Calculated properties

GGA-PBE gives NaAgCl$_{2}$ (R$\bar{3}$m) a volume of 23 Å³/atom.
GGA-PBEsol predicts that BaCa$_{2}$As$_{2}$ (P$\bar{3}$m1) has a volume of 32 Å³/atom.
GGA-PBE predicts that RuIr (P4/mmm) (+2.25% isotropic strain within the (001) plane) has a volume of 14 Å³/atom.
GGA-PBE predicts that V2Pd2Ag (Cmcm) has a volume of 15 Å³/atom.
MACE-MPA-0 (machine-learned potential) predicts that Ga$_{2}$Al$_{2}$SbPAs$_{2}$ (Aem2) (-1.5% isotropic strain within the (010) plane) has a volume of 24 Å³/atom.
GGA-PBEsol predicts that zircon-type hafnium(IV) silicate has a volume of 11 Å³/atom. When HfSiO4 (I41/amd) is measured, the volume is 10.73 Å³/atom (diffraction).
GGA-PBE gives HfNiSi2 (Pmma) a volume of 15 Å³/atom.
SevenNet-0 (machine-learned potential) gives AgAu$_{2}$Sn (F$\bar{4}$3m) a volume of 20 Å³/atom.
r2SCAN+D3(BJ) predicts that InGa$_{4}$AlP$_{6}$ (R3) has a volume of 21 Å³/atom.
PET-OMat-S (machine-learned potential) gives magnesium telluride (MgTe) (P6$_{3}$mc) a volume of 35 Å³/atom.
GGA-PBEsol gives Al$_{6}$N$_{5}$P (Cm) a volume of 12 Å³/atom.
r2SCAN+rVV10 gives rock-salt stannous selenide (Fm$\bar{3}$m) a volume of 27 Å³/atom. As measured, it has a volume of 27.27 Å³/atom (diffraction).
revPBE+D3(BJ) predicts that SnSiO$_{4}$ (P2) has a volume of 14 Å³/atom.
optB88-vdW predicts that W$_{2}$MoGeSi$_{5}$ (Cm) (-3% axial strain in the [001] direction) has a volume of 14 Å³/atom.
PBE+D3(BJ) predicts that Sn$_{4}$S$_{4}$Se$_{3}$Te (P3m1) (+2% axial strain in the [11$\bar{2}$0] direction) has a volume of 25 Å³/atom.
PET-OMat-S (machine-learned potential) gives InBAsP (Pmn2$_{1}$) a volume of 19 Å³/atom.